{"formula": "Heusler SnCo2Ti", "sg": "Fm-3m", "case": "Ni on the Co site (Ni_Co), dopant: Ni, 25%", "xc": "GGA-PBEsol", "lattice constant a [Å]": 6.009, "mean distance from the doped site to its 8 nearest neighbours [Å]": 2.601, "change in volume per atom [%]": 0.279}
{"formula": "cubic strontium titanium trioxide", "sg": "Pm-3m", "xc": "B3LYP", "theoretical band gap [eV]": 3.64, "lab value": "band gap = 3.2 eV (powder, photoelectrochemical photocurrent spectrum)"}
{"formula": "gamma-gallium monoselenide", "sg": "R3m", "case": "two-dimensional crystal, layer count 4", "xc": "DFT-LDA", "cleavage energy [J/m²]": 0.15}
{"formula": "MnTi2Ca2O8", "sg": "C2/m", "xc": "GGA-PBEsol", "Poisson's ratio (Hill average)": 0.318, "longitudinal speed of sound in a polycrystal [km/s]": 7.412, "transverse speed of sound in a polycrystal [km/s]": 3.832, "elastic Debye temperature [K]": 561.0}